Calculated properties

At the GW (G0W0@r2SCAN) level, Mg3(BO3)2 [Pnnm, orthorhombic] shows a theoretical band gap of 8.9 eV.

At the r2SCAN level, YCu4Ag [F-43m] shows a net magnetic moment of 0.0 μB/atom.

According to r2SCAN, the (0001) face of NaPt3B [P6/mmm, hexagonal] has a work function of 4.0 eV.

At the r2SCAN level, PbIn4Te7 [Pmn21] shows a volume of 39 Å³/atom.

According to r2SCAN, Er3Pd4Al4 [Immm, orthorhombic] has a volume of 19 Å³/atom.

At the r2SCAN level, RbZr5S8 [C2/m] (remark: the magnetic order is undecided) shows a net magnetic moment of 0.0 μB/atom.

According to rev-vdW-DF2, TaSb7F40 [P-1, triclinic] has a volume of 15 Å³/atom.

According to an optimally tuned hybrid (PBE-based), ordered Ga0.5Al1.5O3 [P-1, triclinic] has a tuned share of exact exchange at short range of 32.3 % and a spread of the Wannier function that it's tuned on of 0.90 Å².

According to HSE06 with spin-orbit coupling where it matters, at 300 K, SrAl4O7 [C2/c, monoclinic] has a density-of-states mass of the electrons in HSE06 of 0.43 mₑ.

According to r2SCAN+rVV10, AgCd2AlSe2S2 [Cm, monoclinic] has a density of 4.93 g/cm³, an energy above competing phases of 100 meV/atom and a cohesive energy of 3.35 eV/atom.

At the r2SCAN+rVV10 level, TlSn4S8 [C2/m, monoclinic] shows a density of 4.28 g/cm³, an energy above competing phases of 41 meV/atom, a cohesive energy of 3.62 eV/atom and a states at Fermi level of 0.23 per eV per atom.

According to HSE06, monoclinic YNbO4 has a theoretical least direct gap of 5.45 eV, a theoretical band gap with spin-orbit coupling of 5.28 eV, a density of 5.56 g/cm³ and an energy above competing phases of -99 meV/atom. Experimentally, it has a band gap of 4.55 eV (monoclinic fergusonite, powder, UV-vis diffuse reflectance) and a density of 5.52 g/cm³.

At the r2SCAN+rVV10 level, ScGeTe3 [P-31m, trigonal] shows a density of 5.34 g/cm³, an energy above competing phases of -22 meV/atom and a cohesive energy of 3.93 eV/atom.

According to r2SCAN, Sr12Lu23InO48 [Cm, monoclinic] has a volume of 14 Å³/atom.

According to HSE06, Tl3AsSe3 [R3m, rhombohedral] has a theoretical least direct gap of 1.02 eV. Experimentally, it has a band gap of 1.3 eV.

At the r2SCAN level, CeCuSb2 [P4/nmm] (remark: the magnetic order is undecided) shows a largest atomic moment of 0.95 μB, a magnetisation of 0.00 T and a size of the spin polarisation at Fermi level of 0.00 %.